[HSE06] tetragonal TlInF3 in I4/mmm, No. 139, (1 0 0) surface plane, 4.3 Å film: calculated Eg^dir = 4.973 eV
[HSE06] Cu2InAlS2Se2 in C2: calculated Eg^dir = 1.787 eV
[HSE06] InAlBP3 in Imm2, (010) surface, 9.2 Å film: calculated Eg^dir = 1.046 eV
[r2SCAN+rVV10] rhombohedral ordered In0.875Ga0.125Se in R3m, No. 160: calculated Eg^dir = 0.825 eV
[rev-vdW-DF2] monoclinic Ag2GeS3 in Cc, No. 9: calculated Eg^dir = 0.442 eV [expt.: Ag2GeS3 (Cmc21): smallest direct gap = 2.13 eV (powder, UV-vis diffuse reflectance)]
[HSE06] tetragonal ordered MgSn0.5Si0.5P2 in I-4, No. 82, (1 0 0) surface plane, 14.5 Å film: calculated Eg^dir = 1.686 eV
[GW (G0W0 from r2SCAN)] cubic Rb2ZrBr6 in Fm-3m, No. 225, (1 1 1) surface plane, 6.1 Å film: calculated Eg^dir = 6.243 eV
[HSE12s] SrAuAs in P-6m2, (11-20) surface, 8.8 Å film: calculated Eg^dir = 0.334 eV
[HSE06] tetragonal BeSnSb2 in I-42d, No. 122, (1 1 0) surface plane, 10.7 Å film: calculated Eg^dir = 0.690 eV
[r2SCAN+D3(BJ)] monoclinic Sb2SeTe2 in P2/m, No. 10: calculated Eg^dir = 0.320 eV [expt.: Sb2SeTe2 (alloy, R-3m): band gap = 0.24 eV (300 K, infrared transmission)]
[HSE12s] trigonal GaB3N3P in P3m1, No. 156: calculated Eg^dir = 1.704 eV
[TASK] Rb2CdF4 in I4/mmm, (001) surface, 6.9 Å film (remark: doubtful: the result may have an error that comes from the set-up or the analysis): calculated Eg^dir = 6.580 eV
[HISS] SrAlSiH, (11-20) thin film, about 8 Å thick, with F for the outermost H: calculated Eg^dir = 1.652 eV
[HISS] SrCuInS3 in P21/m, (001) surface, 8.1 Å film: calculated Eg^dir = 1.901 eV
[r²SCAN] orthorhombic TlPS3 in Immm, No. 71, (1 1 0) surface plane, 15.4 Å film: calculated Eg^dir = 2.124 eV
[PBEsol] tetragonal PbSn4SeTe4 in I4/mmm, No. 139, (1 0 0) surface plane, 8.8 Å film: calculated Eg^dir = 0.307 eV
[r²SCAN] orthorhombic InGaAlP3 in Cmc21, No. 36, (1 1 0) surface plane, 11.6 Å film: calculated Eg^dir = 2.152 eV
[rVV10] orthorhombic ZrSSe in Pmn21, No. 31, 2D sheet, 2 layers: calculated Eg^dir = 0.747 eV
[HSE06] tetragonal NaAuC2 in P4/mmm, No. 123, (1 1 0) surface plane, 7.9 Å film: calculated Eg^dir = 2.501 eV
[GW (G0W0 from r2SCAN)] monoclinic In3P2As in C2, No. 5, (1 0 0) surface plane, 12.6 Å film: calculated Eg^dir = 1.819 eV
[HSE06] trigonal Ba2SeH2 in P-3m1, No. 164, (10-11) surface plane, 6.9 Å film: calculated Eg^dir = 3.075 eV
[HSE06] orthorhombic perovskite BiInO3 in Pna21, No. 33, (1 0 0) surface plane, 6.0 Å film: calculated Eg^dir = 3.804 eV
[r2SCAN+rVV10] monoclinic SrSbO2Cl in P21/m, No. 11, (0 1 0) surface plane, 8.3 Å film: calculated Eg^dir = 3.583 eV
[HSE06+D3] orthorhombic ordered ScSBr0.5I0.5 in Pmm2, No. 25: calculated Eg^dir = 2.843 eV, directionally averaged hole effective mass (harmonic mean) = 0.481 mₑ
[LDA] RbIF, (101) thin film, about 8 Å thick (on the ordered crystal's own axes), with Cs for the outermost Rb: calculated Eg^dir = 1.537 eV
[HISS] tetragonal Ga2GeTe in I-42d, No. 122, (1 1 0) surface plane, 8.4 Å film: calculated Eg^dir = 1.759 eV
[HSE06] tetragonal ordered InP0.4As0.6 in I-4m2, No. 119, (1 0 0) surface plane, 6.4 Å film: calculated Eg^dir = 1.553 eV [expt.: InP0.4As0.6 (alloy, F-43m): band gap = 0.79 eV (film, 77 K, photoluminescence)]
[HSE06] tetragonal ordered In0.2Ga0.4Al0.4P in I-4m2, No. 119, (1 0 0) surface plane, 3.9 Å film: calculated Eg^dir = 2.579 eV
[LDA] monoclinic SnSe5 in C2/m, No. 12: calculated Eg^dir = 0.763 eV
[HSE06+D3] 16H polytype of CdI2 in P63mc, No. 186: calculated Eg^dir = 3.440 eV [expt.: CdI2 (4-layer polytype, P-3m1): smallest direct gap = 3.6 eV (film, 150 nm, 295 K, optical absorption)]
[HSE03] tetragonal RbNbAsO5Cl in P4/nmm, No. 129, (1 0 0) surface plane, 13.4 Å film: calculated Eg^dir = 4.571 eV
[HISS] trigonal SrMg5P4 in P-3m1, No. 164: calculated Eg^dir = 3.086 eV, directionally averaged hole effective mass (harmonic mean) = 0.348 mₑ